Ag3Cu3In2 (space group Pmm2), ε_[100] = -1%, uniaxial
functional: PET-OMat-S (machine-learned potential)
remark: doubtful: it relaxed to a cell whose proportions differ from the given one's by over 8%
volume per atom: 18 Å³ per atom

K2WO4 (space group C2/m), ε_biax = -0.8% in the (001) plane
functional: PBEsol
volume per atom: 18 Å³ per atom
experiment: unstrained K2WO4 (C2/m): volume 18.36 Å³/atom (diffraction)